DFT results

compound  symmetry  system  functional  remark  result  experimental value
Sn4S2SeTe  Pm  -0.5% biaxial strain in the (001) plane  rev-vdW-DF2  -  harmonic mean of the directional hole effective masses 0.227 m_e; strain energy per atom 0.379 meV atom⁻¹; average in-plane stress (tensile positive) -0.401 GPa  -
Zr2Cr3Ru  P63/mmc, no. 194  -  DFT-PBE  -  maximum site-projected spin moment 0.000 μB  -
wurtzite MgSe  P63mc  +1.8% shear strain between [0001] and [11-20]  GLLB-SC  -  CBM effective mass 0.24 m_e  -
TaNbAsP  Imm2  -3% biaxial strain in the (010) plane  DFT-PBEsol  -  atomic volume 15.8 Å³/atom  -
Co2Ag2Cd9  Fmm2  -  DFT-PBE  -  atomic volume 19.5 Å³/atom  -
CuRhAl2  P4/mmm, no. 123  -  DFT-PBEsol  -  formation enthalpy -0.65 eV per atom  -
CdInAlO4  Imma  +2.4% biaxial strain in the (001) plane  DFT-PBE  -  a-axis lattice constant 6.241 Å; cell parameter along the b axis 6.588 Å; cell length c 8.723 Å; mass per unit volume 5.893 g/cm^3; average distance from each atom to its closest neighbor 2.031 Å; minimum distance from O to its nearest neighbors 1.919 Å  -
YAl2  Fd-3m, no. 227  at 0.5 GPa  MACE-MPA-0 (machine-learned potential)  -  atomic volume 20.2 Å³/atom  -
scheelite SrWO4  I41/a  at 2.5 GPa  DFT-PBEsol  -  volumetric strain -3.201 %  -
GeSb2Se2Te2  -  sheet  TPSS  -  CBM effective mass 0.14 m_e  -
ordered Ge0.5Si2.5N4  Pm, no. 6  -2.25% [001] uniaxial strain, lateral dimensions fixed  PET-MAD-S 1.6 (machine-learned potential)  -  strain energy per atom 6.644 meV atom⁻¹; σ (uniaxial, tension positive) -8.919 GPa  -
MoSe2  -  sheet  DFT-PBEsol  -  lowest zone-centre optic mode frequency (negative when imaginary) 167.8 cm^-1  -
Zr4Mo2BN  P-3m1, no. 164  -  RPBE  -  density of states N(E) averaged over approximately E_F ± 0.2 eV 0.881 states/eV per atom  -
Ag5PS4Cl2  Amm2, no. 38  -  PET-OMat-S (machine-learned potential)  -  atomic volume 22.1 Å³/atom  volume = 21.53 Å³/atom (diffraction)
Rb2PtS2  Immm, no. 71  -  DFT-PBE  -  a-axis lattice constant 3.686 Å; cell parameter along the b axis 7.372 Å; cell length c 10.02 Å; mass per unit volume 5.247 g/cm^3; average distance from each atom to its closest neighbor 2.808 Å; minimum distance from Rb to its nearest neighbors 3.433 Å  a = 3.64, b = 7.33, c = 9.87 Å (diffraction, on the paper's own axes)
rutile MgF2  -  ε_biax = -3.6% in the (001) plane  DFT-HSE06  -  calculated bandgap 9.59 eV  unstrained MgF2 (P42/mnm): band gap = 12.4 eV (reflectance)
H3TeCCl3  P21/c, no. 14  uniaxial strain ∥ [010]: -1%  PBEsol+D3  -  calculated bandgap 2.89 eV  -
wurtzite AlP  P63mc  -  GFN1-xTB (tight binding)  -  single-crystal elastic constant C44 30.81 GPa  -
SnSi2  P-3m1, no. 164  -  DFT-PBE  -  single-crystal elastic constant C44 36.83 GPa  -
Sr2NbRuO6  I4/m, no. 87  -  DFT (LDA)  doubtful  density of states N(E) averaged over approximately E_F ± 0.4 eV 0.351 states/eV per atom  -
CoPd3Si8  Pmmm, no. 47  -  DFT-PBEsol  -  formation enthalpy -0.37 eV per atom  -
Al6MoO12  R-3, no. 148  [11-20]–[1-100] shear strain: +2.25%  SCAN  doubtful  CBM effective mass 6.68 m_e  -
ordered Sn0.25Si0.75O2  P2/m, no. 10  [010]–[100] shear strain: +3.6%  PBE+D3(BJ)  -  calculated bandgap 2.86 eV  -
InGaO3  R3c, no. 161  -  DFT-PBEsol  -  formation enthalpy -1.79 eV per atom  -